{"formula": "rhombohedral GaInAsBi", "sg": "R3m", "xc": "PBEsol+D3(BJ)", "remark": "without LO-TO splitting", "highest-frequency Γ mode without LO–TO splitting [cm^-1]": 250}
{"formula": "SnSiO4", "sg": "Cmmm", "case": "+1% uniaxial strain along [001]", "xc": "rigid-ion Morse (force field)", "ΔE vs. the undeformed cell [meV atom⁻¹]": 0.945, "uniaxial stress σ (positive in tension) [GPa]": 2.973}
{"formula": "NaLaVO4", "sg": "I4mm", "case": "no spin", "xc": "DFT (LDA)", "remark": "doubtful", "near-Fermi-level density of states (DOS, window half-width ≈ 0.4 eV) [states/eV per atom]": 0.461}
{"formula": "monoclinic AlNbAs2Cl2", "sg": "P2/m", "case": "under 2 GPa", "xc": "DFT (LDA)", "remark": "doubtful", "near-Fermi-level density of states (DOS, window half-width ≈ 0.2 eV) [states/eV per atom]": 0.473}
{"formula": "TaSnSe4", "case": "sheet, +1.5% uniaxial strain along a shortest lattice vector", "xc": "DFT-PBEsol", "calculated electronic band gap [eV]": 0.0}
{"formula": "trigonal Mg4GeSiO8", "sg": "P3m1", "case": "under biaxial strain of +3% in the (0001) plane", "xc": "DFT-PBE", "out-of-plane strain normal to (0001) [%]": -1.052}
{"formula": "rhombohedral CdSnO3", "sg": "R32", "case": "under biaxial strain of +1.5% in the (0001) plane", "expt.": "unstrained CdSnO3 (Pnma): band gap 3.0 eV (powder)", "xc": "PBE+D3(BJ)", "remark": "doubtful: the gap is so narrow that the bands may be crossed or inverted", "calculated lowest direct bandgap [eV]": 0.368}
{"formula": "trigonal ScCu2GaO4", "sg": "P312", "case": "under biaxial strain of +1.5% in the (0001) plane", "xc": "DFT-PBEsol", "lattice parameter along the a axis [Å]": 5.437, "unit-cell parameter c [Å]": 11.30, "crystallographic density D_x [g/cc]": 5.266, "mean nearest-neighbour distance [Å]": 1.887, "shortest O nearest-neighbour distance [Å]": 1.824, "distance from oxygen to the furthest atom in its first coordination sphere [Å]": 2.135}